Computed values

PBE predicts that nickel trialuminide in P-6m2, #187 (remark: doubtful: it includes the strain energy of another functional's geometry) has a ΔEf of -0.19 eV per atom. Experimentally, NiAl3 (orthorhombic, Pnma) has a formation enthalpy of -150.6 kJ/mol (298 K). PBE predicts that B2 ruthenium aluminide in Pm-3m, #221 (pressurized to 12 GPa) has a V/N of 12.9 Å^3/atom. When RuAl (Pm-3m) at ambient pressure is measured, the volume is 13.39 Å³/atom (diffraction).